According to DFT (PBEsol), Pb3SnTi2O9 (Cmmm) (at 4.5 GPa) (remark: doubtful) has a me* of 1.16 m_e.
According to GLLB-SC, InGa3Se3S (P3m1, trigonal) (at 4.5 GPa) (remark: doubtful) has a me* of 0.59 m_e.
At the DFT (PBEsol) level, a 2D sheet of In4Ga2Se5S (-0.75% in-plane biaxial strain) shows a me* of 0.19 m_e.
At the WC level, ScNiAs (F-43m) shows a me* of 1.04 m_e.
At the DFT (PBEsol) level, HfSn3S6Se2 (Cm, monoclinic) shows a me* of 0.39 m_e.
At the WC level, Mg2CdZnO4 (Pm) shows a me* of 0.24 m_e.
At the rev-vdW-DF2 level, Ge4SSe3 (P-1) shows a me* of 0.24 m_e.
At the DFT (LDA) level, SnPbZr2O6 (Pmm2, orthorhombic) shows a me* of 0.35 m_e.
At the DFT (PBEsol) level, Sr2GeTe3 (P-3m1, trigonal) shows a me* of 0.20 m_e.
According to DFT (LDA), LaYO3 (P-3m1, trigonal) has a me* of 1.05 m_e.
At the DFT (r2SCAN) level, Cd4S2SeTe (Cm, monoclinic) ((001) biaxial strain, ε∥ = -3%, ε⊥ = 0) shows a me* of 0.13 m_e.
According to mBJ, Mg4GeSiO8 (P3m1) has a me* of 0.52 m_e.
At the PBE+D3(BJ) level, SiGe5N8 (Pm, monoclinic) (biaxially strained by -1% in the (010) plane) shows a me* of 0.30 m_e.
According to PW91, wurtzite SnC (biaxially strained by +0.75% in the (0001) plane) has a me* of 0.07 m_e.
According to r2SCAN+D4, CuGaSiO4 (Cc, monoclinic) (biaxially strained by -1% in the (001) plane) has a me* of 1.04 m_e.
At the DFT (PBE) level, SrCaNCl (R3m, rhombohedral) shows a me* of 0.60 m_e.
According to DFT (LDA), wurtzite ZnSe (P63mc, hexagonal) (biaxially strained by -0.75% in the (0001) plane) has a me* of 0.09 m_e. As measured, unstrained ZnSe (F-43m) has an electron mass of 0.14 m_e (298 K).
At the DFT (r2SCAN) level, HAlO2 (Pmn21, orthorhombic) shows a me* of 0.40 m_e.
At the DFT (PBE) level, ZnSnO3 (R3c, rhombohedral) (+0.75% uniaxial deformation along [0001]) shows a me* of 0.17 m_e.
At the GLLB-SC level, AuAlCl4 (C2/m, monoclinic) shows a me* of 0.63 m_e.
At the DFT (PBE) level, RbO4Cl (F-43m) (+2.4% biaxial strain in the (001) plane, other dimensions held) shows a me* of 0.60 m_e.
At the r2SCAN+rVV10 level, ZrSnS3Se (P3m1, trigonal) shows a me* of 0.57 m_e.
At the DFT (r2SCAN) level, cuprite (Cu2O) shows a me* of 0.92 m_e. Measurements on it find an electron mass of 0.99 m_e (cuprite).
At the optB88-vdW level, Ge3Si3N8 (P-6, hexagonal) (biaxially strained by +1.5% in the (0001) plane) shows a me* of 0.35 m_e.
At the DFT (PBE) level, MgZn3O4 (P3m1, trigonal) ((10-10) biaxial strain, ε∥ = -2.25%, ε⊥ = 0) shows a me* of 0.21 m_e.
According to DFT (PBEsol), Mg5Zn2O7 (C2/m, monoclinic) (uniaxial ε_[010] = +4.5%, ε⊥ = 0) has a me* of 0.29 m_e.
At the MS2 level, WMoO4 (P-6m2, hexagonal) (biaxially strained by -2% in the (0001) plane) shows a me* of 0.64 m_e.
At the DFT (PBE) level, KNa2SbI6 (P4/m) shows a me* of 0.13 m_e.
At the DFT (PBE) level, AlBN2 (P-4m2, tetragonal) shows a me* of 0.43 m_e.
At the DFT (PBEsol) level, HfGeSi2O8 (I-4m2, tetragonal) ((001) biaxial strain, ε∥ = -3%, ε⊥ = 0) shows a me* of 0.40 m_e.
According to LAK, Hf4SSe7 (Cm, monoclinic) (biaxially strained by -2.4% in the (100) plane) (remark: doubtful) has a me* of 0.40 m_e.
At the DFT (PBEsol) level, Mg2GeTiO6 (P4/mmm, tetragonal) shows a me* of 0.34 m_e.